Calculated properties

PET-OMAD-S (machine-learned potential) predicts that InAlN₂ (space group Pmn2₁) has a volume per atom of 12.7 Å^3/atom.
LDA predicts that a LaPd₂Sb₂(100) slab (space group P4/nmm) (6.9 Å film) has a calculated bandgap of 0.00 eV. As measured, bulk LaPd2Sb2 (P4/nmm) has a band gap of 0 eV (a metal, no gap).